Simulation summary

Crystal	Space group	System	lab value	Theory	Remark	Result
SnZnIrLu	F-43m	-	-	DFT (r2SCAN)	-	density 12.68 g/cm³; cohesive energy 4.49 eV/atom; states at Fermi level 0.391 per eV per atom
Nb2Mg2C	P-3m1	-	-	DFT (r2SCAN)	-	density 4.75 g/cm³; energy above competing phases 53 meV/atom; cohesive energy 5.07 eV/atom; states at Fermi level 0.36 per eV per atom
OsMoB	Pnma	-	-	DFT (PBE)	-	bulk modulus 321 GPa
CaGdAlO4 (calcium gadolinium aluminum oxide)	I4mm	-	-	DFT (r2SCAN)	-	bulk modulus 179 GPa
Be2MnO3	Cmc21	-	-	DFT (r2SCAN)	-	formation energy -2.57 eV per atom
AuK5P2	P6_3/mmc	-	-	DFT (PBE)	-	density 2.84 g/cm³; energy above competing phases -27 meV/atom; cohesive energy 2.19 eV/atom
Na2PtS2	Cmc21	-	-	hybrid DFT (HSE06)	-	volume 20.2 Å³ per atom
Tl2SiKrF6	I4/mmm	-	-	DFT (r2SCAN)	-	formation energy -2.55 eV per atom
MnC6S	Amm2	-	-	r2SCAN+rVV10	-	net magnetic moment 0.00 μB per atom
GaNi4Si	P2_1/m	-	-	DFT (r2SCAN)	-	formation energy -0.44 eV per atom
elpasolite Cs2NaLuBr6	Fm-3m	-	-	r2SCAN+rVV10	-	formation energy -2.08 eV per atom
IrNi2W	Cmcm	-	-	DFT (r2SCAN)	-	volume 12.7 Å³ per atom
SnFe2U2	P4/mbm	-	-	DFT (r2SCAN)	-	density 12.46 g/cm³; energy above competing phases 106 meV/atom; cohesive energy 4.70 eV/atom; states at Fermi level 1.12 per eV per atom
BiY2O3Br3	C2/m	-	-	r2SCAN+rVV10	-	density 6.10 g/cm³; energy above competing phases -2 meV/atom; cohesive energy 5.30 eV/atom
CoW4Si	I422	(101) facet	-	DFT (r2SCAN)	-	surface energy 3.18 J/m²
Zr2TcRu	Fm-3m	-	-	DFT (r2SCAN)	-	volume 17.4 Å³ per atom
TiTcAl6	P4/mmm	-	-	DFT (r2SCAN)	the magnetic order is undecided	net magnetic moment 0.00 μB per atom
NaF (sodium fluoride)	R3m	-	NaF (Fm-3m): volume 12.44 Å³/atom (303 K, diffraction)	hybrid DFT (HSE06)	-	volume 12.5 Å³ per atom
LiGeI3	P3m1	-	-	r2SCAN+rVV10	-	calculated excess of a free layer's least direct gap over its band gap 0.00 eV; depth of a free layer's highest filled level below the vacuum's 6.44 eV; step in the vacuum level across a free layer 1.53 eV; calculated excess of a free layer's band gap over the crystal's -0.26 eV; net moment of a free layer 0 μB per nm²
KY2NiO5	Pnma	-	-	r2SCAN+U	-	calculated least direct gap 0.92 eV
Ga3Cs	I-4m2	-	-	DFT (r2SCAN)	-	density 5.45 g/cm³; energy above competing phases -39 meV/atom; cohesive energy 2.53 eV/atom
YP3O9 (yttrium polyphosphate)	Cc	-	YP3O9 (P21/m): volume 14.33 Å³/atom (diffraction)	r2SCAN0	-	volume 14.7 Å³ per atom
clinocervantite (antimony(III,V) oxide)	-	-	volume 12.66 Å³/atom (diffraction)	DFT (r2SCAN)	-	volume 12.9 Å³ per atom
ReMo2V	Immm	-	-	DFT (r2SCAN)	-	shear modulus 139 GPa; Young's modulus 359 GPa
TaCsB2O6	Amm2	gap: HSE06, wavelength: 589, thickness: 500	-	r2SCAN with independent particles and HSE06's gap, at long wavelengths	-	long-wave refractive index by independent particles 1.77; long-wave birefringence by independent particles 0.036
CoNaCs2Cl6	Fm-3m	-	-	DFT (PBE)	-	formation energy -1.44 eV per atom
MgBeS2	I-42d	-	-	DFT (r2SCAN)	-	volume 18.1 Å³ per atom
LiSrScF6	C2	-	-	DD-r2SCANH with spin-orbit coupling	-	calculated band gap 13.26 eV
rock-salt NbC	Fm-3m	(100) surface	NbC (Fm-3m): mean surface energy 2.35 J/m²	DFT (r2SCAN)	-	surface energy 1.54 J/m²
MnSrCs4Se4	I222	-	-	DFT (PBE)	-	volume 41.6 Å³ per atom
HfLuN	P4/nmm	-	-	DFT (r2SCAN)	-	formation energy -1.33 eV per atom
Cs2HfF6 (caesium hexafluorohafnate)	P-3m1	-	-	hybrid DFT (HSE06)	-	calculated least direct gap 9.59 eV